Calculated properties

the calcium gallium phosphide Ca₄GaP (P4/mmm) was studied in r²SCAN, where its atomic volume equals 30 Å³/atom. Within r²SCAN, Pd₂Si (palladium silicide) (I4/mmm) (remark: without LO-TO splitting) is found to have a highest Γ-point phonon frequency of 310 1/cm. Sc2N (P-3m1) was studied in AM05, where its bulk modulus K equals 100 GPa. InGa₃Te₃S (P3m1) (-1% isotropic strain within the (0001) plane) was studied in MN15, where its calculated lowest direct bandgap equals 2.629 eV. Hf₄AgC₂S (P6̄m2) was studied in optB88-vdW, where its electronic DOS in a window of about ±0.2 eV centered on the Fermi energy equals 0.517 states/eV per atom. ceria (CeO2) (Fm-3m) was studied in PBEsol (remark: without LO-TO splitting), where its highest Γ-point phonon frequency equals 435 1/cm. Experimentally, it has a highest zone-centre phonon of 465 cm⁻¹ (fluorite). the ruthenium nickel silicide RuNi₃Si₈ (Pm3̄m) (+0.8% isotropic strain within the (001) plane) was studied in GFN1-xTB (tight binding), where its E_strain equals 0.127 meV per atom and its ⟨σ_∥⟩ (tension positive) equals 0.189 GPa. Within r²SCAN, IrPt4 (I4/m) (+1% uniaxial strain along [110]) is found to have a minimum optical phonon frequency ω_min at the Γ point (imaginary modes negative) of 92.69 1/cm. BaB₂SiTe₆ (P1) (in the unit cell of BaB₂SiSe₆) was studied in HSE06, where its calculated lowest direct bandgap equals 1.414 eV. SrPbHf2S2O4 (Cm) was studied in PBEsol, where its atomic volume equals 17 Å³/atom. Within WC, intermetallic LiYAuAl (F4̄3m) (remark: doubtful: the gap is so narrow that the bands may be inverted) is found to have an average electron effective mass of 0.53 m_0. Within r²SCAN, Ni3TeO6-type ScSbMn₂O₆ (remark: not the ground state) is found to have a minimum optical phonon frequency ω_min at the Γ point (imaginary modes negative) of 135.0 1/cm. Within LDA, PtNiGeSi (Pmm2) (7.5 GPa) is found to have an electronic DOS in a window of about ±0.2 eV centered on the Fermi energy of 0.229 states/eV per atom and a mean carrier speed at the Fermi energy of 6.557 10⁵ m/s. the ruthenium palladium silicide RuPdSi (F4̄3m) was studied in PET-OMat-S (machine-learned potential), where its heat of formation equals -0.4 eV/atom. Within PBEsol, α-calcium fluoride (remark: without LO-TO splitting) is found to have a highest Γ-point phonon frequency of 320 1/cm. When it is measured, the highest zone-centre phonon is 323 cm⁻¹ (fluorite, single crystal, 300 K, Raman spectroscopy). Within PET-MAD-S 1.6 (machine-learned potential), AgInTe₂ (silver indium telluride) (I4̄2d) is found to have an atomic volume of 34 Å³/atom. As measured, AgInTe2 (I-42d) has a volume of 33.02 Å³/atom (diffraction). intermetallic Y₂CuAl (Fm3̄m) was studied in WC, where its electronic DOS in a window of about ±0.2 eV centered on the Fermi energy equals 0.883 states/eV per atom and its mean carrier speed at the Fermi energy equals 2.510 10⁵ m/s. Within HSE06, intermetallic Mo₂IrRu₅Al₄ (I4/mmm) is found to have an atomic volume of 14 Å³/atom. Within r²SCAN, LiGaSbH (P3m1) is found to have an atomic volume of 20 Å³/atom. Within HSE06@PBE, Ga₄P₂AsSb (Pmm2) (in the unit cell of Al₄P₂AsSb) is found to have a calculated lowest direct bandgap of 1.069 eV. the beryllium mercury zinc sulfide BeHgZnS₃ (Imm2) (+1.5% biaxial strain parallel to (100), zero out-of-plane strain) was studied in PET-OMAD-S (machine-learned potential), where its E_strain equals 4.637 meV per atom and its ⟨σ_∥⟩ (tension positive) equals 2.520 GPa. Within PBEsol, MnCu8 (I4/mmm) (on the lattice of MnPt8) is found to have a magnetization M of 0.5 μ_B/atom. Within HSE06, InAl₇N₅AsP₂ (Pm) (uniaxially strained by -2% along [010]) is found to have an atomic volume of 14 Å³/atom. Within GW (G₀W₀@r²SCAN), GeAs₂Te₄ (R3̄m) (-1.2% isotropic strain within the (0001) plane) is found to have a calculated E_g of 0.5 eV. intermetallic NbNi₂Al (P4/mmm) was studied in HSE06, where its electronic DOS in a window of about ±0.2 eV centered on the Fermi energy equals 0.489 states/eV per atom, its mean carrier speed at the Fermi energy equals 5.451 10⁵ m/s, its VRH shear modulus G equals 86.71 GPa, its E_VRH equals 226.1 GPa, its stiffness matrix element C11 equals 274.6 GPa and its stiffness matrix element C12 equals 149.3 GPa. Within HSE06, LaCo2SnSi (I4mm) is found to have an atomic volume of 18 Å³/atom. Within r²SCAN+rVV10, intermetallic Ta₂W₂Nb (I4mm) is found to have an atomic volume of 17 Å³/atom. Within r²SCAN, intermetallic SrTiPt (P4/nmm) is found to have a heat of formation of -0.7 eV/atom. intermetallic MoAu₂Cu (P4/mmm) was studied in r²SCAN, where its calculated E_g equals 0.0 eV. intermetallic TaNi₆Sn (P4/mmm) was studied in r²SCAN, where its heat of formation equals -0.2 eV/atom. TiMo₃S₄Te₄ (P3m1) (uniaxially strained by +1% along [112̄0]) was studied in r²SCAN+D3(BJ) (remark: without LO-TO splitting), where its highest Γ-point phonon frequency equals 429 1/cm. Within PBEsol, PbMgSSe (R3m) is found to have an atomic volume of 23 Å³/atom.